DFT results

We ran PBEsol on monoclinic Ti4CN3 (space group P2/c) and found that its volume is 9.4 Å³/atom.
We ran r²SCAN on monoclinic ordered Al0.2In0.8As0.4Sb0.6 (space group Cm) and found that its volume is 31.2 Å³/atom.
When orthorhombic Ca2Ti2S3O3 (space group Fmm2) is calculated with HSE06, the volume is 16.0 Å³/atom.
We ran r²SCAN on monoclinic Ni5As (space group C2/m) and found that its volume is 11.0 Å³/atom.
We ran r²SCAN on rhombohedral Ni2CuAl4 (space group R3m) and found that its volume is 13.2 Å³/atom.
Experiment gives Sb2Se3 (Pnma) a volume of 27.09 Å³/atom (diffraction). We ran rev-vdW-DF2 on antimonselite (antimony selenide) and found that its volume is 27.4 Å³/atom.
In experiments on Mg2GeO4 (Fd-3m), the volume is 10.01 Å³/atom (diffraction). We ran MACE-MPA-0 (machine-learned potential) on Mg2GeO4 (space group Fd-3m) and found that its volume is 10.5 Å³/atom.
We ran PET-OMat-S (machine-learned potential) on monoclinic Cd3Se2Te (space group Cc) and found that its volume is 31.9 Å³/atom.
When VCo3Ga2 (space group P4/mmm) is calculated with r²SCAN, the volume is 11.5 Å³/atom.
We ran PBEsol on monoclinic MnFePt2Ni7 (space group Cm) and found that its volume is 11.6 Å³/atom.
We ran PET-OMat-S (machine-learned potential) on LaCoSb2 (space group P4/nmm) and found that its volume is 24.5 Å³/atom.
When trigonal AlBNSb (space group P3m1) is calculated with MACE-MPA-0 (machine-learned potential), the volume is 14.8 Å³/atom.